Calculated properties

Co6Y12Sb [Im-3] / r2SCAN / field gradient Vzz (Y): -5.64 ×10²¹ V/m² / field gradient's asymmetry (Y): 0.22 / field gradient Vzz (Co): 6.14 ×10²¹ V/m² / field gradient's asymmetry (Co): 0.94 / quadrupole coupling size (Co): 62.4 MHz / highest NQR line (Co): 12.1 MHz
KTlSeO4 [Cmcm] / r2SCAN / mean Bader basin volume (K): 20.3 Å³ / mean Bader basin volume (Tl): 30.1 Å³ / mean Bader basin volume (Se): 8.4 Å³ / mean Bader basin volume (O): 18.1 Å³
Zn11PtMg [C2/m] / r2SCAN / energy of formation: -0.14 eV per atom
In3SnO6 [R-3] / r2SCAN / bulk modulus: 152 GPa
In2Pd2Mg [P4/mbm] / r2SCAN / reflectance (450 nm): 67 % / reflectance (550 nm): 66 % / reflectance (633 nm): 64 % / reflectance (650 nm): 63 %
Mg10ZnIn6 [P-31m] / r2SCAN / quadrupole coupling size (In): 150 MHz / highest NQR line (In): 23.2 MHz
EuH2 [P63/mmc] / r2SCAN / volume: 12.6 Å³ per atom [experimental value: EuH2 (Pnma): volume 14.20 Å³/atom (diffraction)]
IrNi2Mn [P4/mmm] / r²SCAN + SOC / orbital moments (spins along c, Mn): 0.091 μB / orbital moments (spins along c, Ni): 0.040 μB / orbital moments (spins along c, Ir): -0.064 μB / orbital moments (spins along a, Mn): 0.045 μB / orbital moments (spins along a, Ni): 0.038 μB / orbital moments (spins along a, Ir): -0.055 μB
VIrCaO6 [C2/c] / HSE06 / calculated least direct gap: 1.99 eV
V5Si3 [I4/mcm] / r2SCAN / shear modulus: 130 GPa / Young's modulus: 324 GPa / Poisson ratio: 0.24 / density: 5.48 g/cm³ / hydrostatic bulk modulus: 208 GPa / universal anisotropy index: 0.13 [experimental value: shear modulus 101 GPa, Young's modulus 257 GPa (D8m), Poisson's ratio 0.271, density 5.3 g/cm³ (D8m)]
PtRhCr [C2/m] / r2SCAN / mean Bader charge (Cr): 0.97 e / mean Bader charge (Rh): -0.34 e / mean Bader charge (Pt): -0.63 e
ZrNi2Si [P63/mmc] / r2SCAN / log moment slope with log volume: 3.79 / hydrostatic bulk modulus: 186 GPa
NaLi2PuBr8 [P-1] / r²SCAN+rVV10 / hole mass (at 11° from b): 2.5 m_e / hole mass (at 6° from the normal to the ab plane): 7.6 m_e / hole mass (at 11° from the normal to the bc plane): 23 m_e
IrCuLa2O6 [P21/m] / r²SCAN+U / volume: 12.5 Å³ per atom
AlCu2Sc8 [C2/m] / r2SCAN / plasma frequency: 1.53 eV / rms Fermi velocity: 1.57 ×10⁵ m/s / resistivity times mean free path: 36.4 ×10⁻¹⁶ Ω m² / lowest plasma frequency: 1.12 eV / highest plasma frequency: 2.06 eV / resistivity times mean free path along best axis: 23.1 ×10⁻¹⁶ Ω m²
ZnNi9Cr2 [P4/mmm] / r2SCAN (remark: metallic, and in good metals electrons carry most of the heat) / bulk over shear modulus: 1.97 / longitudinal sound speed: 6.04 km/s / transverse sound speed: 3.32 km/s / mean sound speed: 3.70 km/s / Debye temperature: 496 K / minimum lattice thermal conductivity: 1.4 W/(m K)
NaP3O8 [C2/m] / r2SCAN / electron density of states mass: 0.84 m_e / effective density of conduction states at 300 K: 1.9e+19 per cm³ / distance to the next conduction band: 1.74 eV / hole mass: 1.7 m_e / hole density of states mass: 2.4 m_e / effective density of valence states at 300 K: 9.2e+19 per cm³
ReBa2O5 [Pnma] / r2SCAN / sizes of spin moments (with spin-orbit coupling, Re): 0.29 μB
LaAu2AlSi [P4/nmm] / r2SCAN / colour CIELAB (L*): 75 / colour CIELAB (a*): -3 / colour CIELAB (b*): -1 / colour CIELAB (C*): 3
AuRh2Y6Te3 [C2/m] / r²SCAN+rVV10 / wavelength (dip in reflectance): 630 nm / reflectance (dip in reflectance): 28 %
Tl2K2RbCl5 [Immm] / r²SCAN+rVV10 shifted to the HSE06 gap / refractive index at long wavelengths: 1.78 / electronic permittivity: 3.17 / refractive index at 589 nm: 1.83 / birefringence at long wavelengths: 0.025 / birefringence at 589 nm: 0.033 / Abbe number: 23
NpAlCaO6 [P-31c] / r²SCAN + SOC / valence spin splitting: 0.00 meV / valence spin splitting coefficient α: 0.00 eV Å / conduction spin splitting: 0.00 meV / conduction spin splitting coefficient α: 0.00 eV Å
Al2Ir2CoFeV2 [P-4m2] / r2SCAN / magnetisation: 0.046 T / spin polarisation at Fermi level: 7 %
BiLa6P2Se3 [C2/m] / r²SCAN+rVV10 / elastic constant (C11): 156 GPa / elastic constant (C12): 24.5 GPa / elastic constant (C13): 29.3 GPa / elastic constant (C22): 123 GPa / elastic constant (C23): 67.1 GPa / elastic constant (C33): 114 GPa
RhOsTh4Te2 [P2/m] / r²SCAN+rVV10 / colour CIELAB (L*): 70 / colour CIELAB (a*): 3 / colour CIELAB (b*): -5 / colour CIELAB (C*): 6
RaSb2F12 [C2] / HSE06 / calculated band gap: 7.46 eV
VSbSe3 [Pnma] / r²SCAN+rVV10 / sizes of spin moments (with spin-orbit coupling, V): 1.83 μB / net spin moment (with spin-orbit coupling): 2.00 μB per formula unit
CdSr2O2Cl2 [C2/m] / HSE06 / calculated band gap: 4.75 eV
Rh2Mg2La [P4/mbm] / r2SCAN / shear modulus: 22.3 GPa / Young's modulus: 61.9 GPa / Poisson ratio: 0.39 / density: 6.98 g/cm³ / hydrostatic bulk modulus: 89.4 GPa / universal anisotropy index: 11
Fe3Mn3Si2 [R3m] / r2SCAN / calculated band gap: 0.00 eV
Eu2CuS2O14Te2 [P-1] / r2SCAN / site moments (Eu): 6.09 μB / site moments (Cu): 0.50 μB
Pu4NaBr10 [I4/m] / r²SCAN+U / states at the Fermi level: 0.88 per eV per atom